Simulation summary

baddeleyite (ZrO2), (100) facet, film 10.1 angstroms in thickness / revPBE / E_vac − E_VBM: 6.91 eV
trigonal WSTe (space group P-3m1), nanosheet, 3L / HSE06@PBE / calculated band-gap energy: 0.75 eV
trigonal Al4Se3S (space group P3m1), zinc substituting for aluminum (site 2 of 4), site fraction 1/16 / PBE+rVV10L+U (remark: doubtful: the moment doesn't fit the electron count, so bands are partly filled on this k-mesh) / calculated widest DOS gap near the Fermi level EF: 0.853 eV / calculated ε(lowest unoccupied) − ε(highest occupied): 0.000 eV
tetragonal perovskite SrRuO3 (space group I4/mcm) / PBEsol / mean density of states in a window of roughly ±0.4 eV centred on EF: 0.577 states/eV per atom / spin polarisation in the vicinity of the Fermi level: -16.56 % / maximum atom-resolved spin moment: 1.093 μ_B; vs measured: SrRuO3 (Pnma): ordered moment 1.4 μB (for Ru, neutron powder diffraction)